Calculated properties

1. Cu2MnIn [Fm-3m]: r²SCAN largest atomic moment 3.98 μB, magnetisation 0.80 T, size of the spin polarisation at Fermi level 23 %, lead of parallel spins over the best other order 54 meV per magnetic atom [expt.: saturation magnetisation = 0.77 T (0 K)]
2. ZnNi₃ [I4/mmm, tetragonal]: r²SCAN largest atomic moment 0.73 μB, magnetisation 0.41 T, size of the spin polarisation at Fermi level 61 %, lead of parallel spins over the best other order 34 meV per magnetic atom
3. Nb₁₂Li₇O₂₄ [P1̄, triclinic]: r²SCAN (remark: the magnetic order is undecided) largest atomic moment 0.17 μB, magnetisation 0.06 T, size of the spin polarisation at Fermi level 27 %
4. V₄Si₄O₁₃ [P1̄, triclinic]: r2SCAN+U+rVV10 largest atomic moment 2.19 μB, magnetisation 0.00 T, lead of parallel spins over the best other order -11 meV per magnetic atom
5. Ba2CoSi2O7 [C2/c]: r2SCAN+U largest atomic moment 2.52 μB, magnetisation 0.00 T, lead of parallel spins over the best other order -3 meV per magnetic atom
6. MoF₃ (molybdenum(III) fluoride) [R3̄c, rhombohedral]: HSE06 largest atomic moment 1.71 μB, magnetisation 0.00 T [expt.: ordered moment = 3 μB (rhombohedral VF3 type, for Mo, approximate, neutron diffraction)]
7. D03-ordered triiron aluminide: OFR2 largest atomic moment 2.42 μB, magnetisation 1.54 T, size of the spin polarisation at Fermi level 43 %, lead of parallel spins over the best other order 48 meV per magnetic atom [expt.: ordered moment = 1.46 μB (D03, for Fe, Fe1 site), saturation magnetisation = 1.4 T]
8. HoCrO3 [Pnma]: r²SCAN (remark: 4f moments left out) largest atomic moment 2.33 μB, magnetisation 0.00 T, lead of parallel spins over the best other order -32 meV per magnetic atom [expt.: ordered moment = 7.75 μB (for Ho, canted structure, neutron diffraction)]
9. FeCd [P6/mmm]: r²SCAN largest atomic moment 2.93 μB, magnetisation 0.00 T, size of the spin polarisation at Fermi level 0.00 %, lead of parallel spins over the best other order -14 meV per magnetic atom
10. Co₂Re [Fd3̄m, cubic]: r²SCAN largest atomic moment 1.96 μB, magnetisation 1.26 T, size of the spin polarisation at Fermi level 59 %, lead of parallel spins over the best other order 127 meV per magnetic atom
11. FeLiBO₃ [C2/c, monoclinic]: r2SCAN+U largest atomic moment 3.26 μB, magnetisation 0.00 T, lead of parallel spins over the best other order -9.3 meV per magnetic atom
12. Fe₅B₂ [Cmmm, orthorhombic]: r²SCAN largest atomic moment 2.84 μB, magnetisation 2.09 T, size of the spin polarisation at Fermi level 9 %, lead of parallel spins over the best other order 32 meV per magnetic atom
13. FeTiO₃ (iron titanium trioxide) [Cc, monoclinic]: r2SCAN+U largest atomic moment 3.40 μB, magnetisation 0.00 T, lead of parallel spins over the best other order -22 meV per magnetic atom [expt.: FeTiO3 (R-3): ordered moment = 4 μB (for Fe, approximate, neutron diffraction)]
14. AgCoHf₄ [F4̄3m, cubic]: r²SCAN (remark: the magnetic order is undecided) largest atomic moment 0.08 μB, magnetisation 0.02 T, size of the spin polarisation at Fermi level 24 %, lead of parallel spins over the best other order 1 meV per magnetic atom
15. Al₄Ir₂Mn [R3̄m, rhombohedral]: r²SCAN largest atomic moment 3.51 μB, magnetisation 0.37 T, size of the spin polarisation at Fermi level 29 %, lead of parallel spins over the best other order 10 meV per magnetic atom
16. Co2FeSi [Fm-3m]: r²SCAN largest atomic moment 3.10 μB, magnetisation 1.59 T, size of the spin polarisation at Fermi level 70 %, lead of parallel spins over the best other order 183.7 meV per magnetic atom [expt.: ordered moment = 2.6 μB (L2_1 full Heusler, for Fe, 300 K, XMCD at L2), saturation magnetisation = 1.508 T (L21)]